Calculated properties

cesium zirconium chloride [P-3m1, trigonal], +0.5% [1-100] uniaxial strain / vdW-DF-cx / theoretical band gap: 3.61 eV; vs experiment: Cs2ZrCl6 (Fm-3m): optical gap = 4.77 eV (nanostructure, UV-visible absorption onset)
HgMg3O4 [Pmmm, orthorhombic] / TASK / mean electron mass: 0.32 m_e
PbCa3F8 [Pm-3m, cubic] / DFT-r2SCAN / mean electron mass: 1.10 m_e
ZnTe [F-43m], +3% shear strain between [001] and [110] / DFT-PBEsol / theoretical band gap: 1.15 eV; vs experiment: unstrained ZnTe (cubic, F-43m): band gap = 2.26 eV (300 K)
Be2Cd2S3Se [Amm2, orthorhombic], at a pressure of 10 GPa / DFT-HSE06 / theoretical smallest direct gap: 2.769 eV
Zr4NiPd [I422] / DFT-HSE06 / volume: 19.2 Å³/atom
Cd3MgS2Te2 [Amm2, orthorhombic] / r²SCAN+D4 / mean electron mass: 0.15 m_e
orthorhombic NiGe [Pnma] / DFT-HSE06 / density of states within about 0.2 eV of the Fermi level: 0.189 states/eV per atom
Al2GaCo [Cmcm, orthorhombic] / HISS / theoretical band gap: 0.00 eV
AlGa3PAs3 [R3m, rhombohedral] / DFT-PBEsol / lowest optical phonon at the zone centre (negative if imaginary): 49.62 cm⁻¹
BTeF [P3m1, trigonal] / r²SCAN+D3(BJ) / density: 4.438 g/cm³ / mean distance to the nearest neighbour: 1.676 Å / lattice constant a: 3.608 Å / mean distance from the Te site to its 3 nearest neighbours: 2.319 Å
Sr2AuO2Br [R-3m] / MACE-MPA-0 (machine-learned potential) / lowest optical phonon at the zone centre (negative if imaginary): 47.57 cm⁻¹
SnCu2La2 [Cmmm, orthorhombic] / DFT-r2SCAN / theoretical band gap: 0.00 eV
Ga2Mn3VC2 [P3m1, trigonal] / PET-OMat-S (machine-learned potential) / bulk modulus: 159 GPa
silver phosphate [P-3m1, trigonal], uniaxial ε_[11-20] = +1%, ε_⊥ = 0 / r²SCAN+D4 / energy relative to the unstrained cell: 0.615 meV/atom / uniaxial stress, positive in tension: 1.431 GPa
ZnAu3La2 [Pmm2, orthorhombic] / DFT-PBEsol (remark: without LO-TO splitting) / top optical phonon: 192 cm-1
Ga2Ta3Zr [Fmm2, orthorhombic] / DFT-PBEsol (remark: without LO-TO splitting) / top optical phonon: 299 cm-1
Al5RuTi2 [Cmmm, orthorhombic] / MS2 (remark: doubtful: it includes the strain energy of another functional's geometry) / energy of formation: -0.47 eV/atom
GaInBP3 [Cm, monoclinic] / DFT-r2SCAN / energy of formation: -0.27 eV/atom
Be4MgSSe4 [I-4m2, tetragonal] / DFT-PBEsol (remark: without LO-TO splitting) / top optical phonon: 591 cm-1
Zn2SrO3 [Immm, orthorhombic], (001) plane strained biaxially by -4.5% / DFT-r2SCAN / volume: 11.8 Å³/atom
Be2Cd2SeTe3 [Fmm2] / DFT-r2SCAN / lowest optical phonon at the zone centre (negative if imaginary): 63.54 cm⁻¹ / mean lattice thermal conductivity at 300 K: 6.766 W/(m K) / mean lattice thermal conductivity at 300 K with a single isotope of each element: 6.973 W/(m K)
Cd2HgZnSe3S [Pmm2] / DFT-HSE06 / lattice constant a: 4.194 Å / lattice constant b: 8.483 Å / lattice constant c: 5.977 Å / density: 5.933 g/cm³ / mean distance to the nearest neighbour: 2.529 Å / shortest distance from Hg to its first shell of neighbours: 2.657 Å
Ba2ScVO6 [Fm-3m] / mBJ / mean electron mass: 1.29 m_e
Pt4BP [P4/mmm, tetragonal] / DFT-PBEsol / volume: 14.0 Å³/atom
ZrInTe [P4/nmm, tetragonal] / DFT-r2SCAN / density of states within about 0.2 eV of the Fermi level: 0.632 states/eV per atom / Drude plasma energy (mean over directions): 2.455 eV / Drude plasma energy (in the basal plane): 2.982 eV / Drude plasma energy (along c): 0.551 eV / resistivity times mean free path, ρλ (mean over directions): 37.78 10⁻¹⁶ Ω m² / resistivity times mean free path, ρλ (in the basal plane): 25.67 10⁻¹⁶ Ω m²
Al2In2PAs3 [P-4m2, tetragonal], (110) plane strained biaxially by -1% / PET-MAD-S 1.6+D3(BJ) (machine-learned potential) / volume: 24.3 Å³/atom
GaAl3As3Sb [P3m1], -1.2% biaxial strain in the (0001) plane / DFT-r2SCAN / volume: 24.0 Å³/atom
C15 Cr2Nb / DFT-PBEsol (remark: without LO-TO splitting) / top optical phonon: 416 cm-1
ZnAgKSeS [P-1, triclinic] / DFT-r2SCAN / static permittivity: 12.3
bismuth niobate [Cmc21, orthorhombic], uniaxial ε_[010] = +2.25%, ε_⊥ = 0 / DFT-PBEsol (remark: without LO-TO splitting) / top optical phonon: 864 cm-1; vs experiment: unstrained BiNbO4 (Pnna): highest zone-centre phonon = 894 cm⁻¹ (powder, Raman scattering at room temperature)
CdMgO2 [R-3m, rhombohedral], (0001) plane strained biaxially by +0.8% / DFT-r2SCAN (remark: without LO-TO splitting) / top optical phonon: 511 cm-1